HSE06 run on monoclinic NaYZrS4 [P2/m] finished: theoretical least direct gap = 2.01 eV
HSE06 run on CsCoCl3 [P63/mmc] finished: theoretical least direct gap = 4.29 eV
r2SCANh run on cubic Zn2Ti3O8 finished: theoretical least direct gap = 4.11 eV, density = 4.58 g/cm³, energy above competing phases = -12 meV/atom; vs experiment: density 4.52 g/cm³ (ordered spinel, X-ray density)
HSE06 run on orthorhombic SrLaLuO4 [Pmc21] finished: theoretical least direct gap = 4.62 eV
r2SCANh run on defect chalcopyrite zinc gallium selenide [I-4] finished: theoretical least direct gap = 2.63 eV, density = 5.12 g/cm³, energy above competing phases = -27 meV/atom; vs experiment: band gap 2.2 eV (defect chalcopyrite, 298 K, approximate), density 5.21 g/cm³ (defect chalcopyrite, structure uncertain)
r2SCAN run on orthorhombic CaSn2Cl6 [Amm2] finished: theoretical least direct gap = 3.33 eV
HSE06 run on YPtSb [F-43m] finished: theoretical least direct gap = 0.79 eV; vs experiment: band gap 0.16 eV (high-temperature resistivity)
HSE06 run on tetragonal FrAgAt2 [I-4m2] finished: theoretical least direct gap = 2.16 eV
HSE06 run on orthorhombic CsPrCdSe3 [Cmcm] (remark: 4f levels left out) finished: theoretical least direct gap = 2.95 eV
r2SCAN+rVV10 run on PbB2O3F2 [Pmn21] finished: theoretical least direct gap = 5.85 eV
HSE06 run on monoclinic Ca3AlN3 [C2/m] finished: theoretical least direct gap = 3.10 eV
HSE06 run on tetragonal CsKH2 [I41/amd] finished: theoretical least direct gap = 3.65 eV
HSE06 run on Tl2Sn2S3 [C2/c] finished: theoretical least direct gap = 1.37 eV
HSE06 run on tetragonal barium hexafluorotitanate [P42/mcm] finished: theoretical least direct gap = 7.00 eV
HSE06 run on triclinic CuBe3GaTe5 [P1] finished: theoretical least direct gap = 2.56 eV
HSEsol run on tetragonal silver tetraiodozincate [I-42m] finished: theoretical least direct gap = 3.12 eV, density = 5.25 g/cm³, energy above competing phases = -4 meV/atom